DFT results

HgCd5O6 (space group C2/m) by r²SCAN -> average volume per atom 13 Å³/atom
SnXe7I8F56 (space group C2/m), (22-1) surface by r2SCAN+rVV10 (remark: perhaps lowered by a distortion) -> specific surface energy 0.2 J m⁻²
Y5Rh2Te2 (space group Cmce) by r²SCAN -> enthalpy of formation -1.1 eV per atom
chromium(III) fluoride (CrF3) (space group R-3c) by HSE06 -> calculated minimum direct band gap 5.35 eV
YAuO2 (space group P6_3/mmc) by HSE06 -> enthalpy of formation -2.3 eV per atom
chalcopyrite BeSnAs2, temperature: 300, doping: 20 by a constant relaxation time in r2SCAN with spin-orbit coupling -> n-type Seebeck coefficient S (CRTA, n = 10²⁰ cm⁻³, T = 300 K) -94 μV/K, Seebeck coefficient at 300 K and a hole concentration of 10²⁰ cm⁻³ in the constant relaxation time approximation 96 μV/K
B6As (space group R-3m) by HSE06 -> calculated E_g 3.4 eV; vs observed: band gap 3.47 eV (0 K, photoluminescence at 8-294 K)
La2Ni2In (space group Pbam) by r2SCAN+rVV10 -> bulk modulus 69 GPa
HfZr2N4(001) (space group Pnma) by r²SCAN -> ionization potential (semilocal DFT) 5.37 eV, depth of the conduction band minimum below the vacuum level in semilocal DFT 5.24 eV
MgAl2GeN4(110) (space group I-42m) by G0W0 from r2SCAN, with the vacuum from r2SCAN (remark: from the mean of two faces 0.8 eV apart) -> IP (G0W0) 7.37 eV, electron affinity χ at the G_0W_0 level 1.99 eV
CuRhTe4 (space group P2_1/c) by r²SCAN -> bulk modulus 75 GPa
CaU2O6 (space group P-3m1), (01-11) surface by r²SCAN -> specific surface energy 0.7 J m⁻²
TiCoPt2 (space group P4/mmm) by r²SCAN -> average volume per atom 14 Å³/atom
Sc5Pt4Ge6 (space group Immm) by r²SCAN -> density ρ 9.11 g cm⁻³, energy relative to the most stable decomposition products 36 meV atom⁻¹, E_coh per atom 5.41 eV per atom, Fermi-level density of states 0.27 per eV per atom
gadolinium titanate pyrochlore by HSE06 (on a learned potential's structures, which DFT didn't relax again where its forces were small, with any size correction from that potential's own relaxations, and in HSE06's lattice) (remark: here with no correction for the supercell's size) -> E_m(V_O) for 3D percolation (HSE06) 0.43 eV
rubidium tetratitanate (Rb2Ti4O9) (space group C2/m) by G0W0 with the Bethe-Salpeter equation (from r2SCAN) -> lowest direct exciton energy (G0W0+BSE) 4.16 eV
Li24Nb7SbO32 (space group R3m) by HSE06 -> average volume per atom 9 Å³/atom
C15 MgCu2 by RPBE (remark: +0.56 eV and +0.71 eV on other faces) -> relative adsorption energy E_ad(H) − E_ad(OH) at the RPBE level 0.94 eV
CaIrSi2 (space group Cmcm) by r²SCAN -> shear modulus μ 41 GPa, Young's modulus E 110 GPa
YCuW2O8 (space group P2/c) by r²SCAN -> calculated minimum direct band gap 1.30 eV
divanadium carbide (V2C) (space group Pbcn), S_i defect by r²SCAN (remark: with one C atom pushed out of its site) -> relaxation volume of one S interstitial 13.5 Å³
Ca2NiWO6 (space group P21/c), (010) surface by r2SCAN+U (remark: with the H2O split) -> adsorption energy of H2O at a cation site -1.74 eV, adsorption energy difference (CO minus H2O) at a metal or metalloid cation site 1.28 eV
Ruddlesden-Popper barium orthostannate by G0W0 from r2SCAN, before the exciton -> calculated G0W0 band gap without excitonic effects 4.79 eV
Ti5Sn2N3 (space group R-3m) by r2SCAN+rVV10 -> density ρ 6.53 g cm⁻³, energy relative to the most stable decomposition products 22 meV atom⁻¹, E_coh per atom 5.96 eV per atom, Fermi-level density of states 0.64 per eV per atom
AgMgGaSe3 (space group Cm) by r²SCAN -> density ρ 4.78 g cm⁻³, energy relative to the most stable decomposition products 29 meV atom⁻¹, E_coh per atom 3.32 eV per atom
Ge2Te3 (space group C2/m) by HSE06 -> calculated minimum direct band gap 1.32 eV, calculated E_g^SOC 1.11 eV
olivine LiScGeO4 by DD-r2SCANH with spin-orbit coupling -> calculated E_g 7.4 eV
Zr4N(041) (space group Cmce) by r²SCAN -> electron work function 3.8 eV
luzonite Cu3AsS4 by r2SCAN+rVV10 -> density ρ 4.57 g cm⁻³, energy relative to the most stable decomposition products 24 meV atom⁻¹, E_coh per atom 3.75 eV per atom; vs observed: density 4.38 g/cm³ (luzonite)
Bi2MgSnO6 (space group P21/c) by the study of doping limits (r2SCAN+rVV10, against HSE06's band edges) -> p-type Fermi-level pinning energy above the valence-band maximum 1.09 eV, upper limit of the Fermi level under n-type doping, measured down from the CBM 2.11 eV
inverse spinel zinc orthostannate (space group Imma), Mg_i defect by r²SCAN (remark: with one Zn atom pushed out of its site) -> relaxation volume of one Mg interstitial 23.5 Å³
wurtzite aluminum arsenide by HSE06 -> calculated E_g 2.4 eV; vs observed: AlAs (zincblende, F-43m): band gap 2.15 eV (300 K, indirect, excitonic gap, photoluminescence)